In the lab, BiFeO3 (R3c) shows a C11 of 215 GPa (by acoustic pump-probe spectroscopy, on a single crystal). r2SCAN0 gives alpha-BiFeO$_{3}$ a shear modulus (isotropic average) of 43.2 GPa, an isotropic Young's modulus of 113 GPa, a Poisson coefficient ν in the isotropic approximation of 0.313, an elastic stiffness constant C$_{11}$ of 232 GPa, an elastic stiffness constant C$_{12}$ of 108 GPa and an elastic stiffness constant C$_{13}$ of 30.7 GPa. Measurements on Y3Al5O12 (Ia-3d) find a C44 of 115 GPa (garnet, single crystal, 298 K). B3LYP gives YAG (Y$_{3}$Al$_{5}$O$_{12}$) an elastic stiffness constant C$_{33}$ of 321 GPa, an elastic stiffness constant C$_{44}$ of 114 GPa and an elastic stiffness constant C$_{66}$ of 114 GPa. Measurements on ZnCr2O4 (Fd-3m) find a bulk modulus of 183.1 GPa (spinel). optB88-vdW predicts that ZnCr2O4 [Fd-3m] has a K$_{0}$ of 185 GPa. In the lab, La2ZrS5 (Pnma) shows a volume of 21.71 Å³/atom (100 K, diffraction). revTPSS predicts that La$_{2}$ZrS$_{5}$ [#62] has an average volume per atom of 21.8 A^3/atom. B3LYP gives Cs$_{2}$Sb [#62] (after r2SCAN+rVV10 structural relaxation) a theoretical energy gap of 1.27 eV. Measurements on Cs2CdGe3Se8 (P212121) find a band gap of 2.49 eV (orthorhombic). GLLB-SC predicts that Cs2CdGe3Se8 [P212121] (on the r2SCAN+rVV10 structure) has a theoretical energy gap of 2.76 eV. r²SCAN gives Cs$_{2}$AgF$_{4}$ [#64] a m$_{spin}$(Ag) of 0.56 μB. Experimentally, Ge (Fd-3m) has a zone-centre LO phonon of 9 THz (cubic). optB88-vdW gives diamond-cubic Ge (remark: the same as without the splitting, since it has no polar mode) a NAC-corrected ω$_{max}$ at Γ of 272 cm-1.